{"formula": "tetragonal perovskite RuSrO₃", "sg": "#140", "xc": "HSE", "calculated energy band gap [eV]": 0.00, "measured": "RuSrO3 (Pnma): band gap = 0 eV (a metal, no gap)"}
{"formula": "CdMg₂O₃", "sg": "#164", "case": "(101̄0)-oriented surface, 10.8 Å slab", "xc": "PBE0", "calculated energy band gap [eV]": 1.45}
{"formula": "Ti3VO8", "sg": "Cm", "xc": "r²SCAN", "calculated energy band gap [eV]": 0.82}
{"formula": "GaInNAs", "sg": "#26", "xc": "r2SCAN+D3(BJ)", "calculated energy band gap [eV]": 0.00}
{"formula": "MoSnSi", "sg": "P3212", "xc": "HSE03", "calculated energy band gap [eV]": 0.52}
{"formula": "B2NP", "sg": "R3m", "xc": "HSE", "calculated energy band gap [eV]": 1.15}
{"formula": "fcc Ca", "sg": "#225", "xc": "WC", "calculated energy band gap [eV]": 0.00, "measured": "band gap = 0 eV (a metal, no gap)"}
{"formula": "rutile VO₂", "case": "(001)-oriented surface, 8.2 Å slab", "xc": "LDA", "calculated energy band gap [eV]": 0.00, "measured": "bulk VO2 (monoclinic M1, P21/c): band gap = 0.7 eV (approximate, insulating phase below 68 C)"}
{"formula": "SnPbSSe", "sg": "#160", "case": "(112̄0)-oriented surface, 8.5 Å slab", "xc": "HSE03", "calculated energy band gap [eV]": 1.37}
{"formula": "wurtzite GaAs", "sg": "#186", "xc": "PBE0@PBE", "calculated energy band gap [eV]": 1.77, "measured": "GaAs (phase not stated): band gap = 1.42 eV (approximate, undoped)"}
{"formula": "InSbSe₃", "sg": "#12", "case": "ultrathin sheet, layer number N = 1", "xc": "PBE+D3(BJ)", "calculated energy band gap [eV]": 0.00, "measured": "bulk InSbSe3 (α, orthorhombic): band gap = 1.1 eV"}
{"formula": "Ge₂SbAlS₅", "sg": "#156", "case": "ultrathin sheet, layer number N = 1", "xc": "HSE06@PBE", "calculated energy band gap [eV]": 1.00}
{"formula": "CaWO4", "sg": "I41/a", "xc": "HSE06@PBE", "calculated energy band gap [eV]": 5.84}
{"formula": "CuPt-ordered Ga2PAs", "sg": "R3m", "case": "(11-20) surface, 9.7 Å film", "xc": "HSE06@PBE", "calculated energy band gap [eV]": 1.40, "measured": "bulk GaP0.5As0.5 (alloy, F-43m): band gap = 2.05 eV"}
{"formula": "orthorhombic tridymite (SiO2)", "sg": "C2221", "case": "(110) surface, 13.2 Å film", "xc": "GGA-PBEsol", "calculated energy band gap [eV]": 1.52, "measured": "bulk SiO2 (amorphous): band gap = 9.1 eV"}
{"formula": "rock-salt ScSb", "case": "(001)-oriented surface, 8.8 Å slab", "xc": "GGA-PBEsol", "calculated energy band gap [eV]": 0.00}